| crystal | symmetry | system | functional | remark | result | observed |
|---|---|---|---|---|---|---|
| rhombohedral BiAlO3 | R3c | +1% biaxial strain in the (11-20) plane, other dimensions held | MS-PBEl | - | calculated direct band gap 3.253 eV | - |
| KZnInCl6 | P312 | - | DD-r²SCANH | - | calculated direct band gap 7.039 eV | - |
| 6H-Ba4Ta2O9 | P63/m | - | HSE | - | calculated direct band gap 5.656 eV | - |
| NaCu2VSe4 | P-42m | - | HSE | - | calculated direct band gap 1.875 eV | - |
| Sr4MgZnSb4 | Cm | +1.5% (001) biaxial strain | HSE | - | calculated direct band gap 1.236 eV | - |
| AuCoO2 | P63/mmc | -1.5% uniaxial strain along [0001] | HISS+SOC | - | calculated direct band gap 2.475 eV | - |
| Mg3Cd2ZnTe6 | P-4m2 | uniaxially strained by +1.5% along [001] | PBEsol+D3 | - | calculated direct band gap 1.483 eV | - |
| NaZrPO5 | C2/c | +3.6% biaxial strain in (001), no Poisson relaxation | DD-r²SCANH | - | calculated direct band gap 7.396 eV; median of the optical transition energies 13.45 eV | - |
| CdIn2O4 | P-42m | - | WC | - | calculated direct band gap 0.734 eV | - |
| ordered Zr0.5Ti0.5O2 | P-421m | - | HSE | - | calculated direct band gap 4.017 eV; mh* (harmonic average over directions) 2.200 m_e | Zr0.5Ti0.5O2 (alloy, Pbcn): band gap 3.65 eV (diffuse reflectance at room temperature) |
| Sc2Si4O11 | P-1 | external pressure of 6 GPa | GW (G0W0 from HSE06) | - | calculated direct band gap 7.516 eV | - |
| TiHf2S5Se | Cm | - | HSE06+D3 | - | calculated direct band gap 1.347 eV; mh* (harmonic average over directions) 0.314 m_e | - |
| CoRh3Bi4S4 | R3 | - | HSE | - | calculated direct band gap 1.283 eV; mh* (harmonic average over directions) 0.341 m_e | - |
| Sb2SeO6 | Ccce | - | HSE | - | calculated direct band gap 2.545 eV; median of the optical transition energies 6.864 eV | - |
| Ba5P4 | Cmce | - | HSE | - | calculated direct band gap 1.813 eV | - |
| XeF4 | I4/m | strained +1.5% in shear between [001] and [110] | DD-r²SCANH | - | calculated direct band gap 8.015 eV | - |
| Mg2GeO4 | P-3m1 | - | HSE | - | calculated direct band gap 5.330 eV | Mg2GeO4 (spinel, Fd-3m): optical gap 5.1 eV (film, spectroscopic ellipsometry) |
| Li4In2Al2Se3S5 | P1 | +0.5% biaxial strain in the (100) plane | HSE | - | calculated direct band gap 3.610 eV | - |
| Sr3CoN3 | Cmcm | - | N12 | doubtful: the gap is so narrow that the bands may be crossed or inverted | calculated direct band gap 0.257 eV | - |
| Li2HPSe4 | P1 | - | LC-ωPBE | - | calculated direct band gap 7.872 eV | - |
| CsO3I | R3m | - | HSE | - | calculated direct band gap 4.273 eV | band gap 4.2 eV (powder) |
| ZrS2O6 | P-3m1 | - | rev-vdW-DF2 | - | calculated direct band gap 3.863 eV | - |
| BaHgAsF | P4/nmm | external pressure of 4.5 GPa | HSE | - | calculated direct band gap 0.257 eV | - |
| RbTlZn2P2 | P-3m1 | - | HSE | - | calculated direct band gap 1.647 eV | - |
| C6H8I2N2Ni | P2/c | - | HSE | - | calculated direct band gap 2.991 eV; mh* (harmonic average over directions) 1.220 m_e | - |
| Se | Pnnm | - | evGW0@r²SCAN | - | calculated direct band gap 2.580 eV | Se (P3221): smallest direct gap 1.95 eV (at an unstated temperature) |
| RbNa2TcO4 | I-4 | - | DD-r²SCANH | - | calculated direct band gap 3.572 eV | - |
| LiCuIn2Se2S2 | C2 | - | PBEsol+D3(BJ) | - | calculated direct band gap 0.611 eV | - |
| Mg2Zn5STe6 | Cm | - | mTASK | - | calculated direct band gap 2.682 eV | - |
| KPH | P1 | uniaxially strained by -3% along [100] | GGA-PBEsol | - | calculated direct band gap 1.747 eV | - |
| Li2ZnGeSe4 | Pmn21 | - | evGW0@r²SCAN | - | calculated direct band gap 3.086 eV | Li2ZnGeSe4 (monoclinic, Pc): band gap 2.5 eV (approximate value) |
| ordered Ge0.5Si0.5O2 | P-421m | - | HSE06@PBE | - | calculated direct band gap 5.096 eV | - |